Computed values

trigonal C4 Mo1 Si1 Ti2 (space group P3m1) by MACE-MPA-0 (machine-learned potential) (remark: without LO-TO splitting) -> top zone-centre optical mode 561 1/cm
1T-WS2 (space group P-3m1) by LDA+SOC -> calculated band gap 0.00 eV; vs measured: WS2 (P63/mmc): band gap = 1.38 eV
tetragonal Ba3SrTi4O10 (barium strontium titanium oxide) (space group I4/mmm) by r²SCAN+SOC -> near-Fermi-level density of states (DOS, window half-width ≈ 0.4 eV) 0.308 states/eV per atom, largest single-site spin moment (m_max) 0.237 Bohr magnetons, maximum absolute site-resolved orbital moment m_orb 0.005 Bohr magnetons
trigonal PdRu intermetallic (space group P-3m1) by DFT-HSE06 -> calculated band gap 0.00 eV
naphthalene (C10H8), 0.5 GPa by HSE06+D3(BJ) -> calculated E_g^dir 4.001 eV; vs measured: C10H8 (P21/c) at ambient pressure: optical gap = 3.9 eV (lowest singlet exciton)
tetragonal Cd1 Pb1 S1 Te1 (space group I-4m2) by v2-sregTM -> calculated band gap 0.00 eV
rhombohedral Ga5 In2 N6 Sb1 (space group R3m) by PET-OMat-S (machine-learned potential) -> V/N 15.2 A^3/atom
orthorhombic Ce2PdPt5Al4 intermetallic (space group Cmmm) by DFT-PBEsol (remark: doubtful) -> near-Fermi-level density of states (DOS, window half-width ≈ 0.4 eV) 1.817 states/eV per atom
C4H9N7 (space group P21/m) by HSE06+BSE -> E_b (lowest direct exciton) 2.922 eV, energy of the lowest optically active exciton 4.748 eV, RI at 589 nm (incl. excitons) 1.752
ZrPt3Ge2Si2 (space group Pm) by DFT-PBEsol -> V/N 16.5 A^3/atom
orthorhombic C1 Te2 (space group Pbcn), (001)-plane biaxial strain: +0.8% by GW (G₀W₀@r²SCAN) -> calculated E_g^dir 2.458 eV
monoclinic C6H4BBrO2 (space group C2/c), (001)-plane biaxial strain: -0.75% by rVV10 -> calculated band gap 3.48 eV
monoclinic TaPt3Se8 (tantalum platinum selenide) (space group C2/m), uniaxially strained by -0.8% along [001] by DFT-r2SCAN -> calculated band gap 0.00 eV
rhombohedral RuNi3Rh3Al intermetallic (space group R3m), lattice fixed to that of RuNi3Cu3Al by DFT-PBEsol -> near-Fermi-level density of states (DOS, window half-width ≈ 0.2 eV) 1.195 states/eV per atom
orthorhombic C6H2Br2N2O (space group P2_12_12_1), 4 GPa by r²SCAN+D3(BJ)-ATM -> CBM effective mass 3.19 m_e
Cs3KAg2As2 (space group Pm) by PET-MAD-S 1.6+D3(BJ) (machine-learned potential) -> V/N 34.1 A^3/atom